Computed values

Q: What does PBE+U give for HfZr3O8 [Cm] (remark: doubtful)?
A: The reciprocal of the direction-averaged inverse hole effective mass is 3.785 m_0.

Q: What does PBE+U give for Zr₂MnLiF₁₁ [C2/m]?
A: The calculated gap between occupied and unoccupied bands at the sampled k-points (may overestimate the band gap, reported as 0 below 0.1 eV) is 4.20 eV.

Task: estimate the DFT (PBEsol) result for Cs2AgInCl6 double perovskite [Fm-3m] (+3% biaxial strain in the (001) plane).
Answer: ρ 4.019 g cm⁻³, average nearest-neighbor distance ⟨dNN⟩ 2.759 angstrom, shortest center-to-vertex distance in the Cs coordination polyhedron 3.685 angstrom, largest Cs–ligand distance in the first coordination shell 3.781 angstrom and out-of-plane strain normal to (001) -2.443 %

Q: What does DFT (PBE) give for PtTaMn₆N₂ [P4/mmm] (on the lattice of Mn6RuPtN2) (remark: doubtful)?
A: The average nearest-neighbor distance ⟨dNN⟩ is 2.094 angstrom and the ⟨d⟩ from the Ta site to its 12 NNs is 2.696 angstrom.

Task: estimate the DFT (PBE) result for cubic Ag₂O (+1.6% uniaxial strain along [110], other dimensions held).
Answer: softest optical mode frequency at q = 0 (negative if unstable) 44.43 1/cm

Q: What does DFT (PBE) give for AuBe5-type Ni₅Zr (+2.4% biaxial strain in the (111) plane)?
A: The density of states N(E) averaged over approximately EF ± 0.2 eV is 1.198 states/eV per atom, the spin polarization around the Fermi energy is -26.85 %, the largest local magnetic moment (spin contribution) is 0.300 μ_B, the E(ε) − E(0) is 13.54 meV per atom and the mean in-plane normal stress in the tension-positive convention is 7.024 GPa.

Task: estimate the HSE06@PBE result for NbInC₂ [P6₃mc] (+2.4% biaxial strain in the (11-20) plane, other dimensions held).
Answer: calculated minimum vertical band gap 1.705 eV

Task: estimate the DFT (PBE) result for AlBP2 [Cm].
Answer: ρ 2.353 g cm⁻³, average nearest-neighbor distance ⟨dNN⟩ 2.015 angstrom, unit cell dimension a 14.24 angstrom, lattice constant b 3.328 angstrom, lattice constant c 6.160 angstrom and conventional unit-cell parameter β 105.4 deg

Task: estimate the GW (G₀W₀@PBE) result for Li₅PS₄Cl₂ [Amm2] (-1.5% uniaxial strain along [010]).
Answer: calculated minimum vertical band gap 4.696 eV

Q: What does PET-OMat-S (machine-learned potential) give for ordered GeSe₀.₅Te₀.₅ [R-3m]?
A: The isotropic shear modulus μ (Hill approximation) is 31.84 GPa, the E_Hill is 79.30 GPa, the C11 is 91.80 GPa, the C12 is 24.03 GPa, the C13 is 39.38 GPa and the C33 is 78.09 GPa.

Task: estimate the DFT (r2SCAN) result for NbO2 [I41/amd] (-1% biaxial strain in the (001) plane).
Answer: unit cell dimension a 3.974 angstrom, lattice constant c 8.832 angstrom, ρ 5.949 g cm⁻³, average nearest-neighbor distance ⟨dNN⟩ 1.987 angstrom, shortest center-to-vertex distance in the O coordination polyhedron 1.987 angstrom and largest O–ligand distance in the first coordination shell 2.160 angstrom
As measured, unstrained NbO2 (tetragonal, I41/a) has a density of 5.9 g/cm³ (theoretical density).

Task: estimate the DFT (PBE) result for spinel MgGa2O4 [Fd-3m] (-1% biaxial strain in the (001) plane).
Answer: E(ε) − E(0) 1.286 meV per atom and mean in-plane normal stress in the tension-positive convention -1.908 GPa

Q: What does PBE+D4 give for ZnBa₂As₂ [Ibam]?
A: The calculated Eg is 0.58 eV.

Q: What does rigid-ion Morse (force field) give for Ca2TiSiO6 [Fm-3m] (+1.2% uniaxial strain along [001])?
A: The cell volume per atom is 10.5 Å^3/atom.
Experiment gives unstrained Ca2TiSiO6 (Fm-3m) a volume of 10.17 Å³/atom (diffraction).

Task: estimate the HSE06@PBE result for ordered In₀.₂₅Ga₀.₇₅P [P3m1].
Answer: calculated Eg 1.64 eV

Task: estimate the DFT (r2SCAN) result for D019 Ti3Ga [P63/mmc] (+1.5% biaxial strain in the (0001) plane, other dimensions held).
Answer: E(ε) − E(0) 6.489 meV per atom and mean in-plane normal stress in the tension-positive convention 4.153 GPa

Q: What does DFT-LDA give for corundum V2O3 [R-3c]?
A: The magnetic moment per atom is 0.40 μB/atom.

Q: What does DFT (PBEsol) give for AlSc₂P₃ [P-6m2] (at 10 GPa)?
A: The unit cell dimension a is 3.539 angstrom, the lattice constant c is 9.052 angstrom, the ρ is 3.548 g cm⁻³, the average nearest-neighbor distance ⟨dNN⟩ is 2.526 angstrom, the shortest center-to-vertex distance in the Sc coordination polyhedron is 2.552 angstrom and the largest Sc–ligand distance in the first coordination shell is 2.578 angstrom.

Task: estimate the MACE-MPA-0 (machine-learned potential) result for TiCaO₃ [R3m].
Answer: softest optical mode frequency at q = 0 (negative if unstable) 31.00 1/cm

Task: estimate the GFN1-xTB (tight binding) result for wurtzite SiC (-0.75% uniaxial strain along [11-20]).
Answer: cell volume per atom 11.3 Å^3/atom
Experiment gives unstrained SiC (P63mc) a volume of 10.34 Å³/atom (diffraction).

Q: What does optB88-vdW give for Sn₂AuPd₅ [Amm2] (at 4 GPa)?
A: The cell volume per atom is 16.7 Å^3/atom.

Q: What does rVV10 give for TaNiSe₂Te₂ [P-6m2]?
A: The formation energy per atom is -0.38 eV/atom.

Q: What does DFT (PBEsol) give for LaAs₂AlO₆ [R3] (at 7.5 GPa)?
A: The cell volume per atom is 12.0 Å^3/atom.

Task: estimate the MACE-MPA-0 (machine-learned potential) result for Co3RuSi4 [R3].
Answer: cell volume per atom 11.4 Å^3/atom

Q: What does PET-OMAD-S (machine-learned potential) give for ordered Cd₀.₆₂₅Hg₀.₃₇₅Te [Pm] (-3% biaxial strain in the (010) plane)?
A: The cell volume per atom is 33.5 Å^3/atom.

Q: What does DFT (PBEsol) give for RbCl [Pm-3m]?
A: The static dielectric constant κ is 7.8.
In experiments on RbCl (NaCl type, Fm-3m), the static permittivity is 5.2.

Q: What does DFT (PBEsol) give for NbLiSe₃ [C2]?
A: The density of states N(E) averaged over approximately EF ± 0.4 eV is 0.352 states/eV per atom and the energy relative to the ordered C2/m structure is 32.32 meV per atom.

Task: estimate the PET-MAD-S 1.6 (machine-learned potential) result for GaInPSb [Pmm2] (+0.8% biaxial strain in the (010) plane) (remark: without LO-TO splitting).
Answer: highest Γ-point phonon frequency 299 1/cm

Task: estimate the DFT (PBEsol) result for Pb₂CGe [Cm].
Answer: cell volume per atom 23.7 Å^3/atom

Q: What does DFT (PBE) give for NbTaLi₂O₆ [R3] (-0.75% biaxial strain in the (0001) plane) (remark: doubtful)?
A: The average electron effective mass is 2.47 m_0.

Task: estimate the PET-OMat-S (machine-learned potential) result for FeTiSr₂O₆ [Fm-3m].
Answer: cell volume per atom 12.2 Å^3/atom

Task: estimate the DFT (PBEsol) result for Pt3CoSi4 [Pm].
Answer: ρ 11.25 g cm⁻³, average nearest-neighbor distance ⟨dNN⟩ 2.353 angstrom, unit cell dimension a 5.384 angstrom, lattice constant b 3.521 angstrom, lattice constant c 5.892 angstrom and conventional unit-cell parameter β 90.40 deg